| crystal | space group | method | remark | E_f [eV atom⁻¹] | experiment |
|---|---|---|---|---|---|
| Hf₂TaTiN₂ | No. 38 | r²SCAN | - | -1.27 | - |
| In3Al5P6Sb2 | R3m | r²SCAN+rVV10 | doubtful: it includes the strain energy of another functional's geometry | -0.41 | - |
| WVSiGe₃ | No. 38 | PET-OMat-S (machine-learned potential) | - | -0.09 | - |
| Cs₂Rb₂AuI₃ | No. 65 | rMS-RPBEl | - | -1.26 | - |
| CuTl₃As₂Se₂ | No. 115 | HSE | - | -0.13 | - |
| hexagonal ditantalum nitride | No. 162 | PET-OMat-S (machine-learned potential) | - | -0.94 | formation enthalpy -270.7 kJ/mol (298.15 K, combustion bomb calorimetry) |
| Zr₃Zn | No. 221 | DFT-LDA | - | -0.17 | - |
| Na₂PdH₄ | No. 139 | SevenNet-l3i5 (machine-learned potential) | - | -0.24 | - |